## hexagonal TaCaN₂ (P6₃/mmc)
DFT (PBEsol) results
ΔEf: -1.4 eV atom⁻¹
lab value: TaCaN2 (R-3m): formation enthalpy -643.7 kJ/mol (powder, high-temperature oxide melt drop solution calorimetry)